formula; space group; case; observed; method; remark; result
Al₃RuTa₂; No. 166; -; -; HISS; -; density of states within about 0.2 eV of the Fermi level 0.506 states/eV per atom
IrY₂Si; No. 38; -; -; r²SCAN+rVV10; -; volume 21.8 Å³/atom
kesterite CuLi₂PS₄; -; -; -; DD-RSH-CAM; -; calculated smallest direct gap 4.226 eV
Zn₃S₂Te; No. 44; -; -; r2SCAN; -; volume 22.3 Å³/atom
TiHfSi; No. 129; +0.8% [110] uniaxial strain; -; WC; -; density of states within about 0.2 eV of the Fermi level 0.839 states/eV per atom
PbSnSi₂O₈; No. 65; -; -; r²SCAN+rVV10; -; hole mass (harmonic mean over directions) 1.446 m_e
TiTaSi₂; No. 38; -; -; HSE06; without LO-TO splitting; highest zone-center phonon 468 cm-1
GaAgAu₂; No. 139; in the unit cell of Pt₂AgGa; -; HSE06; without LO-TO splitting; highest zone-center phonon 205 cm-1
HgCd₂SeTe₂; No. 156; -; -; PBEsol; without LO-TO splitting; highest zone-center phonon 165 cm-1
MgLiSb; No. 186; -; -; r2SCAN; -; calculated smallest direct gap 2.022 eV
InGaNAs; No. 31; -; -; vdW-DF3-opt2; -; volume 19.0 Å³/atom
germanium diselenide; No. 20; in the unit cell of SiSe₂; -; r2SCAN; -; "mean distance to the nearest neighbour 2.348 Å; mean distance from the Ge site to its 4 nearest neighbours 2.359 Å"
MoTaHf₂S₄Se₄; No. 12; -; -; r²SCAN+rVV10; not the ground state; formation energy -1.25 eV/atom
orthorhombic perovskite lanthanum indate; -; -; volume 13.97 Å³/atom (295 K, diffraction); HSE06; -; volume 14.0 Å³/atom
V₂MgTe₄; No. 12; -; -; SOGGA; -; largest spin moment on one atom 1.925 μB
Bi2GeO5; Cmc21; +3% biaxial strain in the (001) plane; -; PBEsol; without LO-TO splitting; highest zone-center phonon 794 cm-1
MoW₂S₆; No. 8; biaxial ε∥ = -1.2%, (001) plane; -; r²SCAN+D3(BJ); without LO-TO splitting; highest zone-center phonon 458 cm-1
NiIrGeSi; No. 26; -; -; PBEsol; -; bulk modulus 189 GPa
Pt₁₀WMn; No. 12; -; -; HSE06; not the ground state; calculated band gap 0.00 eV
LaMg2Cu2; I4/mmm; -; -; MS2; doubtful: it includes the strain energy of another functional's geometry; formation energy -0.11 eV/atom
PtNb; No. 51; -0.8% [001] uniaxial strain; -; PBEsol; -; volume 15.9 Å³/atom
spinel V₂MgO₄; -; biaxial ε∥ = +1%, (001) plane; -; r2SCAN; "not the ground state; doubtful: the result may have an error that comes from the set-up or the analysis; without LO-TO splitting"; highest zone-center phonon 702 cm-1
antiperovskite ZnMn₃N; -; -; volume 11.88 Å³/atom (diffraction); PBEsol; doubtful: two programs disagree under PBEsol; volume 10.3 Å³/atom
YCuSTe; R-3m; -; -; r2SCAN; -; hole mass (harmonic mean over directions) 0.586 m_e